| formula | space group | case | theory | remark | result | observed |
|---|---|---|---|---|---|---|
| I4/mmm BaO2(001)/R-3m Bi2Te3(0001) | - | - | r²SCAN+rVV10 with HSE06 band edges | - | valence offset (film less substrate) -0.40 eV; conduction offset (film less substrate) 3.37 eV | - |
| AsSe2 | C2/m | - | r²SCAN+SOC | The undoped crystal's own electrons and holes change the coefficient by 10 μV/K or more up to 10¹⁹ per cm³ at 900 K, and the second set's often at heavier doping and lower temperature too. Those values hang on the gap, and on giving electrons and holes the same relaxation time. r2SCAN usually makes a gap too narrow. HSE06 gives these bands a gap of 1.06 eV | undoped Seebeck coefficient (best conducting, 600 K) 68 μV/K; undoped Seebeck coefficient (best conducting, 900 K) 38 μV/K | - |
| orthorhombic Ca4NiZn3 | Pmm2 | - | DFT (r2SCAN) | - | lowest plasmon 4.46 eV; width of clear window above plasmon 0.00 eV; width of hyperbolic range 0.00 eV | - |
| tetragonal Li2HgSnSe4 | I-42m | - | r²SCAN+rVV10 | - | quadrupole coupling size (Hg) 44.2 MHz; highest NQR line (Hg) 22.1 MHz | - |
| rhombohedral Ca2MgPt3 | R-3m | - | DFT (r2SCAN) | - | daylight through a 10 nm film 40 % | - |
| orthorhombic Ta5Nb6Pt | Immm | - | DFT (r2SCAN) | - | field gradient Vzz (Pt) 1.77 ×10²¹ V/m²; field gradient's asymmetry (Pt) 0.57 | - |
| AsP5 | Cm | Ge on P's site, site 2a at 0.04 0 0.49 | DD-RSH-CAM | - | transition level above valence band (0/-1) 0.05 eV; transition level below conduction band (0/-1) 0.67 eV | - |
| rhombohedral Bi4Te3S3 | R3m | p-type conduction | r²SCAN+SOC | The undoped crystal's own electrons and holes change the coefficient by 10 μV/K or more up to 10¹⁹ per cm³ at 300 K, up to 10²⁰ at 600 K and up to 10²⁰ at 900 K, and the second set's often at heavier doping and lower temperature too. Those values, of which some even have their sign reversed, hang on the gap, and on giving electrons and holes the same relaxation time. r2SCAN usually makes a gap too narrow. HSE06 gives these bands a gap of 0.03 eV | Seebeck coefficient at 600 K (doping 1e+18 per cm³) 13 μV/K; Seebeck coefficient at 600 K (doping 1e+19 per cm³) 35 μV/K | - |
| hexagonal LaIr3Ge2 | P6/mmm | - | DFT (r2SCAN) | - | quadrupole coupling size (Ir) 178 MHz; highest NQR line (Ir) 100 MHz | - |
| Fd-3m Si(111) on Fd-3m Ge(111) | - | - | r²SCAN+rVV10 | - | work of separation 2.92 J/m²; interface dipole -0.18 eV | - |
| orthorhombic Ni5Al | Cmmm | - | r²SCAN+SOC | - | magnetic anisotropy constant 0.017 MJ/m³; magnetic anisotropy energy 0.0014 meV per magnetic atom | - |
| zircon-type LuVO4 | - | on the r2SCAN structure | G0W0 and the Bethe-Salpeter equation, for the lowest exciton, which may be dark or indirect | - | theoretical optical gap 4.13 eV | band gap = 3.79 eV (normal-incidence reflectance maximum) |